| Compound | Space group | System | Method | Remark | Result | lab value |
|---|---|---|---|---|---|---|
| tantalum niobium carbide (Ta3NbC4) | I4/mmm, no. 139 | uniaxial strain ε = -2.25% along [100] | BLYP | - | density of states within about 0.2 eV of the Fermi level 0.316 states/eV per atom | - |
| strontium zinc sulfide (Sr2ZnS3) | Pnma, no. 62 | - | DFT (PBE) | - | electron effective mass 0.37 m_e | - |
| Si4GeSn3 | P2, no. 3 | (001) biaxial strain, ε = -3% | DFT (r2SCAN) | - | lattice constant a 5.691 Å; lattice constant b 5.744 Å; lattice constant c 6.022 Å; density 4.564 g/cm³; mean distance to the nearest neighbour 2.458 Å; shortest distance from Sn to its first shell of neighbours 2.553 Å | - |
| silver tantalate | R-3c, no. 167 | uniaxial strain ε = +1.5% along [0001] | DFT (PBEsol) | - | volume 12.0 Å³/atom | unstrained AgTaO3 (R3c): volume 12.10 Å³/atom (diffraction) |
| Na-Zn compound Na2Zn | I4/mcm, no. 140 | - | MACE-MPA-0 (machine-learned potential) | doubtful: it relaxed to a cell whose proportions differ from the given one's by over 8% | shear modulus (Hill average) 7.33 GPa; Young's modulus (Hill average) 18.71 GPa; elastic constant C11 19.22 GPa; elastic constant C12 12.02 GPa; elastic constant C13 8.93 GPa; elastic constant C33 27.96 GPa | - |
| W2SeTe3 | - | 2D form | PET-OMat-S (machine-learned potential) | - | lowest optical phonon at the zone centre (negative if imaginary) 72.03 cm⁻¹ | - |
| Al2PAs | R3m | -2.4% biaxial strain in the (11-20) plane | DFT (PBEsol) | - | volume 21.0 Å³/atom | - |
| Ruddlesden-Popper distrontium titanate | - | (110) biaxial strain, ε = -1% | PW91 | - | calculated band gap 1.95 eV | unstrained Sr2TiO4 (Ruddlesden-Popper n=1 layered perovskite, tetragonal, I4/mmm): band gap 3.33 eV (powder, UV-Vis diffuse reflectance) |